MACE-MPA-0 (machine-learned potential) predicts that ordered InGa0.5Al0.5O3 (Cm, no. 8) (remark: without LO-TO splitting) has a highest zone-center phonon frequency of 720 cm-1.
r2SCAN meta-GGA predicts that a free-standing 2D crystal of ordered MoS0.25Se0.25Te1.5 (under an in-plane biaxial strain of -1.5%) (remark: doubtful) has a work function of 4.79 eV.
DFT (PBEsol) predicts that In3GaAl2N6 (Cm, no. 8) ((001) biaxial strain, ε = -1.2%) has a mean electron effective mass of 0.14 m_e.
DFT-LDA predicts that ordered Ba0.5Sr0.25Ca0.25TiO3 (I4/mmm, no. 139) ((110) biaxial strain, ε = +1%) has an energy relative to the unstrained cell of 2.619 meV/atom and a mean in-plane stress, positive in tension of 3.597 GPa.
PET-OMat-S (machine-learned potential) predicts that Y2Al5GaN8 (P4/mmm) (on the lattice of Y2Sc5GaN8) (remark: without LO-TO splitting) has a highest zone-center phonon frequency of 597 cm-1.
PBE0@PBE gives Al3PAs2 (Cm, no. 8) a computed band gap of 2.71 eV.
DFT (PBE) gives Rb2FBr (P4/mbm, no. 127) (-0.5% uniaxial strain parallel to [100]) a lattice constant c of 3.938 Å, a density of 3.475 g/cm³, a mean distance to the nearest neighbour of 2.963 Å, a shortest distance from F to its first shell of neighbours of 2.752 Å, a longest distance from F to its first shell of neighbours of 2.752 Å and a mean transverse strain of 0.068 %.
DFT (PBEsol) predicts that Ca6MgTl (R-3m, no. 166) ((0001) biaxial strain, ε = -1.5%) has a density of states within about 0.2 eV of the Fermi level of 0.840 states/eV per atom, an energy relative to the unstrained cell of 3.042 meV/atom and a mean in-plane stress, positive in tension of -0.887 GPa.
Experimentally, Cd0.5Zn0.5S0.5Se0.5 (wurtzite, P63mc) has a band gap of 2.45 eV (film, 300 K, optical transmission). r²SCAN+D3(BJ) gives ordered Cd0.5Zn0.5S0.5Se0.5 (P3m1, no. 156) a computed smallest direct gap of 1.162 eV.
In the lab, unstrained BaZr0.5Sn0.5O3 (alloy, Pm-3m) shows a band gap of 4.2 eV (UV-vis diffuse reflectance at room temperature). HSE06@PBE gives Ba2ZrSnO6 (P4/mmm) (on the lattice of Pb2ZrSnO6) a computed band gap of 4.49 eV.
GLLB-SC predicts that GaAl2N3 (P63mc) (+5.4% shear strain between [1-100] and [0001]) has a mean electron effective mass of 0.27 m_e.
As measured, unstrained CsAu (CsCl type, Pm-3m) has an optical gap of 2.6 eV (298 K). HSE06@PBE predicts that CsCl-type CsAu (-2.4% uniaxial strain parallel to [001]) has a computed band gap of 1.20 eV.
DFT (PBE) gives ordered Mg0.375Cd0.375Zn0.25O (Pmm2, no. 25) a lattice constant a of 3.146 Å, a lattice constant b of 8.994 Å, a lattice constant c of 6.418 Å, a density of 6.117 g/cm³ and a mean distance to the nearest neighbour of 2.150 Å.
LDA (VWN) predicts that PtNi2Sn (Fm-3m, no. 225) has a computed band gap of 0.00 eV.
DFT (PBE) predicts that Ge2SiN4 (Cc, no. 9) has a formation energy of -0.28 eV/atom.
PET-OMAD-S+D3(BJ) (machine-learned potential) predicts that Cd2Zr2P3Cl3 (C2/m, no. 12) (+1% uniaxial strain parallel to [001]) has an energy relative to the unstrained cell of 0.681 meV/atom and a uniaxial stress, positive in tension of 0.952 GPa.
As measured, Mg0.25Zn0.75S (alloy, P63mc) has a band gap of 3.95 eV (film, 300 K, optical transmission). HSE06@PBE gives ordered Mg0.25Zn0.75S (Pm, no. 6) (+2.4% uniaxial strain parallel to [010]) a computed smallest direct gap of 3.496 eV.
PBE0@PBE gives a free-standing 2D crystal of Nb4SiTe4 (remark: doubtful: the step to a band edge, which was taken from another method's bands, may not hold here) an ionization energy of 5.29 eV.
DFT (PBE) gives L10 AuCu (P = 1.5 GPa) a density of states within about 0.2 eV of the Fermi level of 0.311 states/eV per atom, a Drude plasma energy (mean over directions) of 8.272 eV, a Drude plasma energy (in the basal plane) of 8.317 eV, a Drude plasma energy (along c) of 8.181 eV, a resistivity times mean free path, ρλ (mean over directions) of 8.289 10⁻¹⁶ Ω m² and a resistivity times mean free path, ρλ (in the basal plane) of 7.945 10⁻¹⁶ Ω m².
HSE06 hybrid DFT predicts that ordered ZnSe0.4Te0.6 (I-4m2, no. 119) (+3% uniaxial strain parallel to [001]) has a computed smallest direct gap of 1.750 eV.
r2SCAN meta-GGA gives Ca6Sb3Br2Cl (P31m) a formation energy of -1.65 eV/atom.
DFT (PBEsol) predicts that ordered Mg0.5Zn0.5O (R3m, no. 160) has a lowest optical phonon at the zone centre (negative if imaginary) of 117.1 cm⁻¹ and a mean electronic relative permittivity of 3.867.
SevenNet-l3i5 (machine-learned potential) gives Mn2InB2 (Cmmm, no. 65) a bulk modulus of 160 GPa.
DFT (PBE) predicts that La2Co3 (Cmce, no. 64) (under biaxial strain of +2% in the (001) plane, other dimensions fixed) has a net magnetic moment of 0.42 μB/atom.
DFT-LDA predicts that MnP-type NiSi (Pnma, no. 62) ((010) biaxial strain, ε = -2.4%) (remark: doubtful) has an energy relative to the unstrained cell of 8.273 meV/atom.
MACE-MPA-0 (machine-learned potential) gives SrCaNb2O6 (P4/mmm) (remark: without LO-TO splitting) a highest zone-center phonon frequency of 619 cm-1.
Experiment gives LiGaSe2 (Pna21) a volume of 22.98 Å³/atom (diffraction). SevenNet-l3i5+D3(BJ) (machine-learned potential) predicts that β-NaFeO2-type LiGaSe2 has a volume of 22.9 Å³/atom.
DFT (PBEsol) gives pyrochlore In2Ge2O7 ((001) biaxial strain, ε = +1.2%) an energy relative to the unstrained cell of 3.687 meV/atom and a mean in-plane stress, positive in tension of 4.949 GPa.
PBE+U gives CrFe3V4O16 (C2) a lattice constant a of 10.06 Å, a lattice constant b of 9.076 Å, a lattice constant c of 6.945 Å and a β of the conventional cell of 107.2 °.
rSCAN predicts that NaSnClBr2 (P4/mmm, no. 123) has a computed band gap of 0.65 eV.
DFT (PBEsol) predicts that ZrTeSe5 (Amm2) has a formation energy of -0.27 eV/atom.
PBEsol+U predicts that FeScO3 (R32, no. 155) (keeping the FeGaO3 lattice) has a computed smallest direct gap of 2.771 eV.